{"formula": "Sr2ZrMnO6", "sg": "P4/mmm, #123", "xc": "SCAN", "remark": "not the ground state", "largest spin moment on one atom [μB]": 2.706}
{"formula": "MnFe2CoNi2", "sg": "P2/m", "xc": "PBE", "lattice constant a [Å]": 4.168, "lattice constant b [Å]": 2.761, "lattice constant c [Å]": 6.238, "density [g/cm³]": 8.119, "mean distance to the nearest neighbour [Å]": 2.459, "β of the conventional cell [°]": 102.3}
{"formula": "zirconium orthosilicate", "sg": "F-43m, #216", "xc": "GW (G₀W₀@PBE)", "calculated band gap [eV]": 6.9, "measured": "ZrSiO4 (I41/amd): band gap = 7.1 eV (estimate from synchrotron-excited luminescence spectra)"}
{"formula": "ZrTa", "sg": "Pm-3m", "xc": "r2SCAN", "formation energy [eV per atom]": 0.2}